We ran revPBE+D3 on AlO(OH) (space group Pmn21) and found that its bulk modulus is 167 GPa. Experimentally, AlO(OH) (Pmn21) has a bulk modulus of 152 GPa (powder, static compression). We ran HSE06+D3 on K3GdF6 (space group P2_1/c, monoclinic) and found that its net magnetic moment is 0.7 μB/atom. We ran vdW-DF-cx on spinel ZnCr2S4 (space group Fd-3m, cubic) (remark: in its own antiferromagnetic order) and found that its net magnetic moment is 0.0 μB/atom. When it is measured, the saturation moment per atom is 0.8571 μB (single crystal, in a saturating field, 1.5 K, pulsed-field magnetisation). When Ba2YCu3O7 (space group Pmmm) is calculated with HSEsol, the elastic constant C33 is 172 GPa, the elastic constant C44 is 60.1 GPa and the elastic constant C66 is 103 GPa. We ran r2SCAN0 on RbY(TeO3)2 (space group Pnma, orthorhombic) and found that its computed band gap is 5.3 eV. When Pb2V2O5(SeO3)2 (space group P-1) is calculated with LAK, the lattice constant a is 6.925 Å, the lattice constant b is 7.263 Å, the lattice constant c is 10.006 Å, the cell angle α is 96.71 degrees, the cell angle β is 93.34 degrees and the cell angle γ is 95.32 degrees. We ran PBE+D3 on alamosite (PbSiO3) and found that its computed band gap is 3.1 eV. When BiPS4 (space group Ibca, orthorhombic) is calculated with r2SCAN-L, the volume is 25 Å³/atom. Measurements on it find a volume of 24.13 Å³/atom (diffraction). When LiSrBO3 (space group P2_1/c, monoclinic) (based on the r2SCAN crystal structure) is calculated with G0W0 from r2SCAN, plus r2SCAN's shift by spin-orbit coupling, the computed band gap is 7.5 eV. As measured, LiSrBO3 (P21/c) has an optical gap of 5.81 eV (powder, Gd-doped phosphor study, sol-gel, diffuse reflectance). We ran RPBE on La5Ge3 (space group P6_3/mcm, hexagonal) and found that its spin moment of La is 0.00 μB. When α-Cs3Sb2Cl9 (space group P321) is calculated with HSEsol, the volume is 33 Å³/atom. Experimentally, it has a volume of 33.68 Å³/atom (diffraction). We ran DFT-r2SCAN on aragonite-type PbCO3 and found that its formation energy is -1.5 eV/atom. In the lab, it shows a formation enthalpy of -699.6 kJ/mol (orthorhombic, 298 K). We ran AM05 on Ba2Cu3O4Cl2 (space group I4/mmm) and found that its longitudinal speed of sound is 4.20 km/s, its transverse speed of sound is 2.21 km/s and its Debye temperature is 257 K. When alpha-VIr is calculated with OFR2, the formation energy is -0.6 eV/atom. When Yb2Ti2O7 (space group Fd-3m) is calculated with r2SCANh, the computed band gap is 2.7 eV. We ran r2SCAN+rVV10 on CsCu2I3 (space group Cmcm, orthorhombic) and found that its computed band gap is 2.4 eV. We ran r2SCAN+rVV10 on LaRhO3 (space group Pnma) and found that its volume is 12 Å³/atom. Experimentally, LaRhO3 (Pnma) has a volume of 12.43 Å³/atom (294 K, diffraction). When Zr2SnC MAX phase is calculated with r2SCAN+rVV10, the elastic constant C33 is 253 GPa, the elastic constant C44 is 99.2 GPa and the elastic constant C66 is 88.0 GPa. When Na6Si3OS8 (space group P21/c) is calculated with DFT-PBEsol, the volume is 22 Å³/atom. When Rb2CO3 (space group P21/c) is calculated with r2SCANh, the formation energy is -1.9 eV/atom. Experimentally, it has a formation enthalpy of -1136 kJ/mol (298 K). We ran PBE0 on Tl2TeI6 (space group P2_1/c, monoclinic) and found that its lattice constant a is 7.940 Å, its lattice constant b is 8.756 Å, its lattice constant c is 13.724 Å and its cell angle β is 124.59 degrees. In the lab, it shows a = 7.765, b = 8.174, c = 13.756 Å (X-ray powder diffraction, on the paper's own axes). When La2O2(SO4) (space group C2/c) is calculated with SCAN, the lattice constant a is 14.371 Å, the lattice constant b is 4.271 Å, the lattice constant c is 8.361 Å and the cell angle β is 107.04 degrees. Experimentally, it has a = 14.362, b = 4.288, c = 8.391 Å (single crystal, single-crystal diffraction, on the paper's own axes). We ran DFT-PBEsol on skutterudite CeFe4P12 and found that its elastic constant C33 is 385 GPa, its elastic constant C44 is 135 GPa and its elastic constant C66 is 135 GPa. We ran optB86b-vdW on rock-salt RbBr and found that its TO phonon at Γ is 92.9 cm⁻¹. Measurements on it find a zone-centre TO phonon of 90 cm⁻¹ (far-infrared spectroscopy). We ran G0W0 from HSE06 on Cs2NaBiCl6 (space group Fm-3m) (on the r2SCAN+rVV10 structure) and found that its computed least direct gap is 6.51 eV. When wurtzite BeO (space group P63mc) is calculated with r2SCAN+D3, the formation energy is -3.0 eV/atom. When it is measured, the formation enthalpy is -610 kJ/mol (298 K). We ran vdW-DF2 on ZrCl3 (space group P6_3/mcm, hexagonal) and found that its lattice constant a is 6.504 Å and its lattice constant c is 6.192 Å. When ZrCl3 (P63/mcm) is measured, a = 6.38 Å (β-TiCl3 type, X-ray diffraction). We ran revPBE+D3 on GdAlO3 perovskite (space group Pnma, orthorhombic) and found that its electronic permittivity is 4.51. When YTe3 (space group Cmcm) is calculated with r2SCAN+D4, the formation energy is -1.1 eV/atom. We ran PBE0 on ZnCo2O4 (space group Fd-3m) and found that its lattice constant a is 8.052 Å. In experiments on it, a = 8.06 Å (spinel). We ran vdW-DF2 on Tl (space group P63/mmc) and found that its bulk modulus is 20 GPa. When Tl (P63/mmc) is measured, the bulk modulus is 35.9 GPa (298 K, isothermal). When Ti2SnC MAX phase is calculated with DFT-r2SCAN, the bulk modulus is 144 GPa. Experimentally, it has a bulk modulus of 152 GPa (MAX phase).